How well do first-principles methods describe Cr(NH3)3Br3 (P-1)?

Volume: experiment: 12.55 Å³/atom (293 K, diffraction) | calculated: r²SCAN+U+rVV10 12.21 Å³/atom